Calculated properties

Zr8NiRuGa2 intermetallic in P422, no. 89
functional: MACE-MPA-0 (machine-learned potential)
atomic volume: 20.0 Å^3/atom

Mn2FePb3 intermetallic in Cmmm, no. 65
functional: PBEsol
atomic volume: 19.2 Å^3/atom

HfGaIr2 intermetallic in Fm-3m, no. 225
functional: r2SCAN+rVV10
atomic volume: 15.6 Å^3/atom

scandium tin oxide (Sc6Sn2O) in P-3m1, no. 164
functional: r²SCAN
atomic volume: 19.9 Å^3/atom

Ga4In2PSb5 in Cm, no. 8
functional: PET-OMat-S (machine-learned potential)
atomic volume: 30.4 Å^3/atom

indium gallium aluminum nitride (InGa4AlN6) in P3, no. 143
functional: PET-OMAD-S (machine-learned potential)
atomic volume: 11.8 Å^3/atom

iron palladium boride (FePdB2) in Imma, no. 74
functional: PBEsol
atomic volume: 8.9 Å^3/atom

AlKSeS in C2, no. 5
functional: PET-OMAD-S (machine-learned potential)
atomic volume: 27.7 Å^3/atom

CeRhIn intermetallic in P-62m, no. 189, (0001) in-plane biaxial strain of +1.5%
functional: r²SCAN
atomic volume: 22.0 Å^3/atom

cesium tin hydride (CsSnH) in P21/m, no. 11
functional: vdW-DF
atomic volume: 36.7 Å^3/atom

PdAuSn6 intermetallic in R-3, no. 148
functional: PET-OMat-S (machine-learned potential)
atomic volume: 25.5 Å^3/atom

Mn2P (dimanganese phosphide) in I4/mcm, no. 140
functional: r²SCAN
atomic volume: 10.6 Å^3/atom
experiment: Mn2P (P-62m): volume = 12.26 Å³/atom (diffraction)